DFT results

At the SevenNet-l3i5+D3(BJ) (machine-learned potential) level, the silver gallium aluminum telluride AgGa4AlTe8 in P-42m, #111 shows an atomic volume of 30 A^3/atom. According to SevenNet-0 (machine-learned potential), the scandium indium aluminum nitride ScIn2AlN4 in Cmmm, #65 has an atomic volume of 12 A^3/atom. According to PBEsol, MnGaP2O8 in C2 has an atomic volume of 14 A^3/atom. At the MACE-MPA-0 (machine-learned potential) level, LaIr2B2C in I4/mmm, #139 shows an atomic volume of 13 A^3/atom. According to SevenNet-l3i5 (machine-learned potential), Y6Ge2TeSe3 in C2 has an atomic volume of 26 A^3/atom. According to r2SCAN, Ga2Al2PSb3 in Amm2, #38 has an atomic volume of 27 A^3/atom. According to r²SCAN+rVV10, KNa2Au3SbP in R3m, #160 ((0001) in-plane biaxial strain of +0.8%) has an atomic volume of 25 A^3/atom. According to rev-vdW-DF2, the tin platinum sulfide Sn2PtS6 in P-31m, #162 has an atomic volume of 22 A^3/atom. At the r²SCAN-L level, strontium acetylide in C2/m, #12 shows an atomic volume of 19 A^3/atom. In the lab, SrC2 (I4/mmm) shows a volume of 19.09 Å³/atom (diffraction). At the SevenNet-l3i5 (machine-learned potential) level, germanium carbide in P42/mnm, #136 shows an atomic volume of 13 A^3/atom. According to r2SCAN, FeB-type TiSi in Pnma (+0.5% biaxial strain in the (001) plane) has an atomic volume of 15 A^3/atom. At the PBEsol level, L12 CrPt3 in Pm-3m (+1.5% biaxial strain in the (001) plane) shows an atomic volume of 15 A^3/atom. Measurements on unstrained CrPt3 (Pm-3m) find a volume of 14.52 Å³/atom (diffraction).